Computed values

We ran HISS on monoclinic Cu₃Ni₄Co (P2/m, monoclinic) (+2% biaxial strain in the (001) plane, other dimensions held) (remark: doubtful: the cells may be in different spin or electronic states, so their differences needn't come from the stated change) and found that its magnetic moment per atom is 0.72 Bohr magnetons per atom.
When tetragonal SnAlMn (P4/nmm, tetragonal) (spins up-up-down-down) is calculated with WC, the magnetic moment per atom is 0.00 Bohr magnetons per atom.
When BaOsF6 (R-3m) (at 2.5 GPa) is calculated with PBEsol, the magnetic moment per atom is 0.25 Bohr magnetons per atom.
When FeNi4Zn3 (P4/mmm) is calculated with PBEsol+SOC, the magnetic moment per atom is 0.41 Bohr magnetons per atom.
We ran r²SCAN on triclinic PdNiCo₂Fe (P1̄, triclinic) (P-1 order with 60% unlike pairs) and found that its magnetic moment per atom is 1.51 Bohr magnetons per atom.
We ran PBEsol+SOC on trigonal SnCo₃Mn₂ (P3̄m1, trigonal) and found that its magnetic moment per atom is 1.50 Bohr magnetons per atom.
We ran HSE06 on orthorhombic lanthanum orthoferrite (Imma, orthorhombic) (+1.6% biaxial strain in the (001) plane) and found that its magnetic moment per atom is 1.00 Bohr magnetons per atom. In the lab, unstrained LaFeO3 (orthorhombic perovskite, Pnma) shows a saturation moment per atom of 0.0088 μB (single crystal, in a saturating field, weak ferromagnetic moment of canted antiferromagnet, bulk).
We ran OFR2 on Ti2SiCrC4 (P3m1) (on the lattice of Ti2SiMoC4) and found that its magnetic moment per atom is 0.25 Bohr magnetons per atom.
When MgMn2Zn3S2Se4 (Cm) is calculated with r²SCAN, the magnetic moment per atom is 0.83 Bohr magnetons per atom.
We ran PBEsol on CrTiSiC3 (P3m1) and found that its magnetic moment per atom is 0.28 Bohr magnetons per atom.
When tetragonal Ni₅Co₄Fe₃ (P4/mmm, tetragonal) is calculated with LAK, the magnetic moment per atom is 1.63 Bohr magnetons per atom.
We ran PBEsol+SOC on hexagonal uranium disilicide (+3% biaxial strain in the (10-10) plane, other dimensions held) and found that its magnetic moment per atom is 0.40 Bohr magnetons per atom.
When Ca2CrSbO6 (C2/m) (spins parallel) is calculated with HSE06, the magnetic moment per atom is 0.30 Bohr magnetons per atom. When Ca2CrSbO6 (P21/c) is measured, the saturation moment per atom is 0.236 μB (powder, 5 K, magnetometry).
We ran OFR2 on Ni2CoTaO6 (R3) and found that its magnetic moment per atom is 0.40 Bohr magnetons per atom.
We ran LDA on orthorhombic PdPtCo₂ (Pmmm, orthorhombic) and found that its magnetic moment per atom is 1.07 Bohr magnetons per atom.
We ran r²SCAN on CrPt9Ag2 (P4/mmm) and found that its magnetic moment per atom is 0.29 Bohr magnetons per atom.
When cubic Ni₂FeS₄ (Fd3̄m, cubic) (on the lattice of FeCr2S4) is calculated with PBEsol, the magnetic moment per atom is 0.21 Bohr magnetons per atom.
When CoFe7 (Fm-3m) is calculated with HSE06, the magnetic moment per atom is 2.91 Bohr magnetons per atom.
When FeNiSe (P-3m1) is calculated with r2SCAN+D3(BJ), the magnetic moment per atom is 1.16 Bohr magnetons per atom.
When Fe6GaGe (P4/mmm) is calculated with LAK, the magnetic moment per atom is 1.93 Bohr magnetons per atom.
We ran M05-2X on orthorhombic NdCN₂F (Cmcm, orthorhombic) and found that its magnetic moment per atom is 0.60 Bohr magnetons per atom.
We ran vdW-DF2 on trigonal Ni₃Pd₃Co₄ (P3m1, trigonal) (+2% uniaxial strain along [11-20]) and found that its magnetic moment per atom is 0.98 Bohr magnetons per atom.
When rhombohedral Ni₄Pd₂Pt (R3m, rhombohedral) (spins ferromagnetic) is calculated with TM, the magnetic moment per atom is 0.54 Bohr magnetons per atom.
When rhombohedral CuLaF₆ (R3̄m, rhombohedral) (on the lattice of AcCuF6) is calculated with PBEsol, the magnetic moment per atom is 0.25 Bohr magnetons per atom.